Simulation summary

Within GGA-PBE, the (001) surface of rock-salt LaTe (Fm-3m) (13.0 Å film) is found to have a specific surface energy of 0.4 J m-2.
Cl substituting for O in LiNbO2 (P63/mmc) (1 in 16) was studied in r²SCAN, where its ΔE_sub equals 5.7 eV.
quartz (silicon(IV) oxide) (P3₂21) was studied in vdW-DF, where its cell volume per atom equals 13 Å³ per atom. When it is measured, the volume is 12.58 Å³/atom (diffraction).
Within rev-vdW-DF2, a neutral Te vacancy defect (next to 6 Ge) in Ge₂SbGaTe₅ (P3m1) (simulation box of 36 atoms) is found to have a DOS near EF (about ±0.4 eV) of 0.336 states/eV per atom.
Within GGA-PBEsol, Al₂GaAs₃(112̄0) surface (P3m1) (6.0 Å thick) is found to have a specific surface energy of 0.8 J m-2.
A neutral interstitial Li atom in ordered Ge₀.₅Si₂.₅N₄ (I4̄) (28-atom supercell, referenced to the pure elements) was studied in SevenNet-0 (machine-learned potential), where its E_f equals 1.8 eV.
Within GGA-PBE, the (100) surface of SbGa2P2As (Imm2) (7.8 Å film) is found to have a specific surface energy of 0.5 J m-2.
Within GGA-PBEsol, lithium indium ditelluride (LiInTe₂) (P4/mmm) is found to have a lattice parameter a of 4.225 Å and a c-axis length of 5.881 Å.